First-principles data

Formula & Symmetry & Method & Result & experimental value \\
\hline
beta-RuP4 & P-1 & AM05 & unit cell dimension a 4.687 Å; b-axis length 7.120 Å; c-axis lattice parameter 7.493 Å; interaxial angle alpha 111.26 deg; crystallographic angle β 90.36 deg; unit cell angle ∠(a, b) 100.37 deg & a = 4.713 Å (diffraction, on the paper's own axes) \\
MnP-type platinum monogermanide & No. 62 & rev-vdW-DF2 & unit cell dimension a 5.804 Å; b-axis length 3.734 Å; c-axis lattice parameter 6.139 Å & a = 5.719, b = 3.697, c = 6.084 Å (diffraction, on the paper's own axes) \\
Heusler Ni$_{2}$TiSn & - & optB86b-vdW & formation energy per atom -0.46 eV per atom & formation enthalpy -187 kJ/mol (298 K, direct reaction calorimetry) \\
orthorhombic samarium aluminate & - & optB86b-vdW & incompressibility 191 GPa & bulk modulus 198 GPa (orthorhombic perovskite, Brillouin scattering) \\